crystal & space group & case & method & remark & result & expt. \\
\hline
LaLuO$_3$ & P$\bar{6}$m2, #187 & - & DD-r2SCANH+SOC & - & theoretical bandgap energy 4.5 eV & LaLuO3 (Pnma): optical gap = 5.6 eV (at an unstated temperature, on a single crystal) \\
BeCd$_3$STe$_3$ & R3m, #160 & - & B3LYP & - & theoretical minimum direct band gap 1.550 eV & - \\
Sr$_2$YAgSe$_4$ & P2/m, #10 & under 2 GPa pressure & r²SCAN & - & a-axis lattice constant 7.253 Å; b-axis length 4.230 Å; unit cell dimension c 7.319 Å; ρ 5.409 g/cm3; ⟨d$_{NN}$⟩ 2.918 Å; shortest Y nearest-neighbour distance 2.860 Å & - \\
Nb$_5$V & Cmmm, #65 & - & MACE-MPA-0 (machine-learned potential) & - & V/N 18 Å³/atom & - \\
Al$_4$NPAs$_2$ & P$\bar{4}$2m, #111 & +1% biaxial strain parallel to (001) & HSE06 & - & softest optical mode frequency at q = 0 (negative if unstable) 117.5 1/cm & - \\
Al3NP2 & Imm2 & at 20 GPa & r²SCAN & - & softest optical mode frequency at q = 0 (negative if unstable) 126.5 1/cm & - \\
BaGe2PdSi & I4mm & +1% biaxial strain in the (100) plane & MS0 & - & mean density of states in a window of roughly ±0.2 eV centred on E$_F$ 0.372 states/eV per atom; strain-induced change in total energy 1.779 meV per atom; avg. in-plane stress (+ = tension) 1.363 GPa & - \\
TiSiO$_4$ & I$\bar{4}$, #82 & - & LDA & doubtful & CBM effective mass 3.33 m_e & - \\
AgSbS & Pmn2$_1$, #31 & lattice parameters set to CuSbS values & r²SCAN & - & mean density of states in a window of roughly ±0.2 eV centred on E$_F$ 0.304 states/eV per atom & - \\
YInSc2Te2 & P4mm & - & PBEsol & doubtful: the cell and its end members may not have kept one structure & mixing enthalpy with respect to P4/nmm YScTe and P4/nmm InScTe 56.35 meV per atom & - \\
Li$_2$TaBiO$_6$ & R3, #146 & +1% biaxial strain parallel to (0001) & r²SCAN & - & strain-induced change in total energy 1.521 meV per atom; avg. in-plane stress (+ = tension) 2.191 GPa & - \\
Zr4PdAg3 & P4/mmm & - & WC & - & theoretical bandgap energy 0.0 eV & - \\
V$_6$MoRh & Cmmm, #65 & - & r²SCAN & - & mean density of states in a window of roughly ±0.2 eV centred on E$_F$ 0.844 states/eV per atom & - \\
Mg$_3$Y$_2$Mn & P4/mmm, #123 & - & optB88-vdW & - & mean density of states in a window of roughly ±0.2 eV centred on E$_F$ 0.973 states/eV per atom; spin polarisation in the vicinity of the Fermi level -8.10 %; maximum local spin moment 3.527 μB & - \\
La$_2$Co$_4$SiGe$_3$ & Amm2, #38 & - & PBEsol & doubtful: it relaxed to a cell whose proportions differ from the given one's by over 8% & E$_f$ -0.7 eV/atom & - \\
Ba$_2$OsBiO$_6$ & R$\bar{3}$, #148 & uniaxially strained by -0.75% along [1$\bar{1}$00] & HSE06 & not the ground state; doubtful: the cells may differ in a second way, such as a distortion that only some of them made, so their differences needn't come from the stated change & softest optical mode frequency at q = 0 (negative if unstable) 11.44 1/cm & - \\
Sr$_4$IrRu & P4/mmm, #123 & - & r²SCAN & - & mean density of states in a window of roughly ±0.4 eV centred on E$_F$ 0.763 states/eV per atom; maximum phonon frequency at Γ (simulation cell) 155.5 1/cm & - \\
ordered Ga$_{0.75}$Al$_{0.25}$As & P$\bar{4}$3m, #215 & lattice parameters set to Ga$_3$AlP$_4$ values & CAM-B3LYP & - & theoretical bandgap energy 4.5 eV & Ga0.75Al0.25As (alloy, F-43m): band gap = 1.81 eV (film, 300 K, direct, reflectivity) \\
IrSb & P6$_3$/mmc, #194 & uniaxially strained by +3.6% along [1$\bar{1}$00] & vdW-DF3-opt2 & - & V/N 20 Å³/atom & - \\
Ti$_2$AgPdGa$_2$ & P$\bar{6}$m2, #187 & under 12 GPa pressure & HSEsol & without LO-TO splitting & maximum zone-center phonon frequency (no LO-TO splitting) 323 1/cm & - \\
TiZrIn & P6$_3$/mmc, #194 & - & HSE06 & - & theoretical bandgap energy 0.0 eV & - \\
Ni3In2Ge & P6/mmm & -0.8% biaxial strain in the (11-20) plane & PET-MAD-S 1.6 (machine-learned potential) & - & softest optical mode frequency at q = 0 (negative if unstable) 62.14 1/cm & - \\
InAlS3 & R3c & -3% uniaxial strain along [0001] & PET-OMat-S (machine-learned potential) & - & Tr(κ$_L$)/3 at room temperature 3.188 W/(m·K); κ$_{ph}$(300 K) perpendicular to the c axis 2.845 W/(m·K); lattice thermal conductivity in the c direction at room temperature 3.874 W/(m·K); isotopically pure lattice thermal conductivity κ$_{pure}$ at room temperature, averaged over x, y and z 3.193 W/(m·K) & - \\
HfTiSi & P4/nmm & +1.6% uniaxial strain along [110] & MACE-MPA-0 (machine-learned potential) & - & strain-induced change in total energy 3.342 meV per atom; axial stress under uniaxial loading (tensile positive) 3.863 GPa & - \\